Computed values

Q: What does r2SCAN+D3(BJ)-ATM give for a neutral Se-on-Si antisite in Y8Si3Te3Se (R-3m) (30-atom cell)?
A: The density of states within about 0.4 eV of the Fermi level is 0.385 states/eV per atom.

Task: estimate the AK13 result for As4 Cd1 Mg1 Sn2 (I$\bar{4}$, tetragonal).
Answer: calculated widest gap near the Fermi level 1.014 eV and calculated gap between filled and empty levels 1.014 eV

Task: estimate the DFT-r2SCAN result for Ag substituting for Au (7-fold site) in YScAu2Ge2 (P3m1) (1 in 8) (remark: doubtful: the average over energy may be far from the value at the Fermi level itself, and can even change the other way).
Answer: density of states within about 0.4 eV of the Fermi level 0.374 states/eV per atom

Q: What does DFT (LDA) give for a vanadium atom occupying a chromium lattice site in cubic Laves phase NbCr$_2$ (1 in 16)?
A: The density of states within about 0.4 eV of the Fermi level is 1.105 states/eV per atom.

Q: What does r2SCAN-L give for In3 Ir2 Mg3 Pd1 (P$\bar{6}$2m, hexagonal)?
A: The density of states within about 0.2 eV of the Fermi level is 0.369 states/eV per atom.

Task: estimate the DFT-r2SCAN result for a selenium atom occupying a sulfur lattice site (Se$_{\mathrm{S}}$) in Au1 Rb1 S2 Zn1 (C2/m, monoclinic) (1 in 12).
Answer: lattice constant a 6.088 Å, lattice constant b 13.14 Å, lattice constant c 6.362 Å, mean distance from the doped site to its 3 nearest neighbours 2.480 Å and change in volume per atom 0.870 %

Task: estimate the AM05 result for the (11$\bar{2}$0) surface plane of In3 Ni2 (P$\bar{3}$m1, trigonal) (6.5 Å film).
Answer: density of states within about 0.2 eV of the Fermi level 0.529 states/eV per atom

Q: What does DFT-PBEsol give for a gallium atom occupying a zinc lattice site (Ga$_{\mathrm{Zn}}$) in ilmenite-type ZnSiO$_3$ (R$\bar{3}$, rhombohedral) (1 in 8)?
A: The net spin moment of the cell is 0.926 μB and the largest spin moment on one atom is 0.215 μB.

Q: What does DFT-PBEsol give for a cobalt atom occupying a gold lattice site (Co$_{\mathrm{Au}}$) in Au1 Ca1 Se1 Te2 Y1 (Cmcm, orthorhombic) (1 in 6)?
A: The substitution energy is 0.66 eV.

Task: estimate the DFT-HSE06 result for Al3 Ge2 Sc3 Zn1 (P31m, trigonal).
Answer: density of states within about 0.4 eV of the Fermi level 0.348 states/eV per atom

Task: estimate the DFT-HSE06 result for a film with its surfaces parallel to the (0001) planes of Ac1 At3 (about 12 Å thick, with I for the outermost At).
Answer: electron affinity 2.85 eV

Q: What does DFT-r2SCAN give for the (110) surface of CaZrIr2 (P4/mmm) (9.1 Å film)?
A: The work function is 3.78 eV.

Task: estimate the PET-MAD-S 1.6 (machine-learned potential) result for Hf1 In1 Ir2 (I4/mmm, tetragonal).
Answer: shear modulus (Hill average) 102.7 GPa, Young's modulus (Hill average) 264.0 GPa, elastic constant C11 299.6 GPa, elastic constant C12 139.0 GPa, elastic constant C13 156.0 GPa and elastic constant C33 359.5 GPa

Q: What does DFT-HSE06 give for the (110) surface plane of Au1 Cu1 Hf1 Ti1 (P4mm, tetragonal) (9.3 Å film) (remark: doubtful: it includes the strain energy of another functional's geometry)?
A: The surface energy is 1.80 J/m².

Task: estimate the DFT-HSE06 result for a (100) film of Mg2ScSn3 (about 9 Å thick ({110} on the underlying tetragonal axes)).
Answer: calculated band gap 0.00 eV

Task: estimate the DFT-PBEsol result for the (110) surface plane of Cu1 Nb2 Ti1 (P4mm, tetragonal) (9.2 Å film).
Answer: surface energy 2.20 J/m²

Q: What does SOGGA give for the (001) surface plane of Co1 Ge1 Zr1 (Pnma, orthorhombic) (3.6 Å film) (remark: doubtful: it includes the strain energy of another functional's geometry)?
A: The surface energy is 2.49 J/m².

Task: estimate the vdW-DF-C09 result for As2 Au1 La1 Zn1 (P3m1, trigonal).
Answer: density of states within about 0.4 eV of the Fermi level 0.112 states/eV per atom

Task: estimate the HISS result for Ag3 Mg3 Sn1 (P6$_3$/m, hexagonal).
Answer: density of states within about 0.4 eV of the Fermi level 0.219 states/eV per atom

Task: estimate the DFT-r2SCAN result for a neutral silicon-site vacancy (V$_{\mathrm{Si}}$) (site 1 of 7) in C4 Ge5 Si7 (P1, triclinic) (32-atom cell, from the pure elements) (remark: doubtful: a label or description may not fit the structure that was computed).
Answer: formation energy 0.56 eV

Q: What does DFT-HSE06 give for a neutral Sn vacancy (site 1 of 3) in LaTa6Sn6 (P6/mmm) (26-atom cell, from the pure elements) (remark: doubtful: it includes the strain energy of another functional's geometry)?
A: The formation energy is 4.48 eV.

Q: What does DFT-HSE06 give for Hf1 O6 Sc1 Ta1 (P4$_2$nm, tetragonal)?
A: The lattice constant a is 4.786 Å, the lattice constant c is 9.478 Å, the density is 7.655 g/cm³, the mean distance to the nearest neighbour is 2.010 Å and the shortest distance between two atoms is 1.982 Å.

Experiment gives O2 Sr1 (I4/mmm) a volume of 13.76 Å³/atom (diffraction).
Task: estimate the r2SCAN+rVV10 result for O2 Sr1 (C2/c, monoclinic).
Answer: volume 14.6 Å³ per atom

Task: estimate the DFT (LDA) result for Ir substituting for Mg in MgCu2SiS4 (Pmn21) (1 in 4) (remark: doubtful: it includes the strain energy of another functional's geometry).
Answer: substitution energy 4.73 eV

Task: estimate the r2SCAN+rVV10 result for Ag1 Hf1 In1 S4 (Imma, orthorhombic).
Answer: calculated widest gap near the Fermi level 0.964 eV and calculated gap between filled and empty levels 0.964 eV

Q: What does DFT-r2SCAN give for the (0001) surface of TaRh3 (R-3m) (11.0 Å film)?
A: The calculated band gap is 0.00 eV.

Task: estimate the GAM result for P substituting for N (site 3 of 5) in Ga7AlN5As3 (P1) (1 in 10) (remark: doubtful: it includes the strain energy of another functional's geometry).
Answer: substitution energy -0.44 eV

Task: estimate the PET-OMAD-S (machine-learned potential) result for the (010) surface plane of Au1 Bi1 Ca1 Se3 (P2$_1$/m, monoclinic) (4.0 Å film).
Answer: surface energy 0.35 J/m²

Q: What does HSE12s give for a zinc atom occupying a mercury lattice site (Zn$_{\mathrm{Hg}}$) (next to 1 Se and 3 Te) in Cd3 Hg3 Se1 Te5 (P3m1, trigonal) (11.1% Zn)?
A: The calculated widest gap near the Fermi level is 0.460 eV and the calculated gap between filled and empty levels is 0.460 eV.

Task: estimate the MVS result for B1 C1 V3 (Cmcm, orthorhombic).
Answer: density of states within about 0.4 eV of the Fermi level 0.408 states/eV per atom

Task: estimate the optB88-vdW result for the (010) surface plane of Cl1 F2 Ge1 Rb1 (P2$_1$/m, monoclinic) (12.0 Å film).
Answer: ionization potential 6.04 eV

Q: What does r2SCAN+D3(BJ) give for Sn substituting for Nb in AuNbS3 (P21/m) (1 in 6)?
A: The calculated widest gap near the Fermi level is 0.296 eV and the calculated gap between filled and empty levels is 0.000 eV.